Within DFT-r2SCAN, hcp Fe [P63/mmc] (remark: not an altermagnet) is found to have a spin polarisation of the current along its most favourable direction of 0.00 %, a max. AM spin splitting of 0.00 eV and an average AM spin splitting of 0.000 eV.
CdMn2S3 [Cc, no. 9] was studied in DFT-r2SCAN, where its atomic volume equals 22.6 Å^3/atom.
Within DFT-r2SCAN, CaIrO3F [Pbcn, no. 60] is found to have a theoretical band gap of 0.50 eV.
Within r2SCAN+rVV10, SnMoN [P321, no. 150] is found to have a density of 6.53 g/cm³, an energy above the convex hull of competing phases of 133 meV per atom, an E_coh per atom of 5.03 eV atom⁻¹ and a N(E_F) of 0.24 per eV per atom.
Within r2SCAN+rVV10, Nb2Te5 [Cmcm] is found to have an atomic volume of 28.5 Å^3/atom.
the (112) Co5Ga6 surface [Immm, no. 71] was studied in DFT-r2SCAN, where its E_vac − E_F equals 4.45 eV.
Ti3NiN [Cmcm] was studied in DFT-r2SCAN, where its atomic volume equals 12.7 Å^3/atom.
Within the learned potential PET-MAD, at its own relaxed structure and not DFT's, gold sesquioxide (Au2O3) [P3121, no. 152] is found to have a mean atomic volume of the MLFF-optimized structure of 14.44 Å^3/atom, an E_f (MLIP energies, MLIP-relaxed geometries) of -0.010 eV atom⁻¹ and a ΔE_MLIP vs. competing phases (all phases MLIP-relaxed) of 124 meV per atom. Measurements on Au2O3 (Fdd2) find a volume of 12.95 Å³/atom (diffraction) and a formation enthalpy of -13 kJ/mol (by differential scanning calorimetry).
CaRuSb2Te6 [P2/m, no. 10] was studied in DFT-r2SCAN, where its energy above the convex hull of competing phases equals 48 meV per atom and its E_coh per atom equals 3.23 eV atom⁻¹.
Sc2RhO5 [Cmcm, no. 63] was studied in DFT-r2SCAN, where its largest site-resolved magnetic moment equals 0.38 μ_B, its spontaneous magnetization equals 0.00 T and its energy by which FM order is favored over the best competing order equals -4 meV per magnetic atom.
Ni3Al4Ge3 [Im-3m, no. 229] was studied in DFT-r2SCAN, where its atomic volume equals 14.8 Å^3/atom.
RhVS4 [Pnma] was studied in HSE06+D3 (remark: the magnetic order is undecided), where its magnetic moment equals 0.33 μ_B/atom.
Within r2SCAN+D4, TeO2 [I-42d] is found to have a K_0 of 61 GPa. Experiment gives TeO2 (tetragonal, P41212) a bulk modulus of 44.92 GPa (293 K, adiabatic, Hill average from single-crystal constants, ultrasonic pulse).
Within DFT-r2SCAN, WRe2OsC2 [P3m1, no. 156] is found to have an atomic volume of 11.6 Å^3/atom.
A (011)-oriented surface of indium orthovanadate (InVO4) [Cmcm, no. 63] was studied in DFT-r2SCAN, where its surface energy per unit area equals 0.72 J m-2.
Within DFT-r2SCAN, Li9La2As5 [P63mc, no. 186] is found to have an atomic volume of 19.5 Å^3/atom.
Within DFT-r2SCAN, Ti7Ge [P222, no. 16] is found to have a magnetic moment of 0.00 μ_B/atom.
Within DFT-HSE06, Sr5GeP2 [Pnma, no. 62] is found to have a theoretical minimum direct band gap of 0.75 eV and a density of 3.61 g/cm³.
ScCo2Sn [Fm-3m, no. 225] was studied in DFT-r2SCAN, where its theoretical band gap equals 0.00 eV.
Within DFT-HSE06, LiNi3O4 [Cmmm, no. 65] is found to have a theoretical band gap of 1.63 eV.
Within r2SCAN+rVV10, CSb7 [P321, no. 150] is found to have an E_f of 0.01 eV atom⁻¹.
Y3Zr2N4 [P-3m1] was studied in r2SCAN+rVV10, where its largest site-resolved magnetic moment equals 0.12 μ_B, its spontaneous magnetization equals 0.00 T and its absolute DOS spin polarization at E_F equals 0.00 %.
Within DFT-r2SCAN, YGaO2 [P-3m1, no. 164] is found to have an atomic volume of 16.5 Å^3/atom.
Rb2Mg3GeP4 [C222, no. 21] was studied in r2SCAN+rVV10, where its K_0 equals 30 GPa.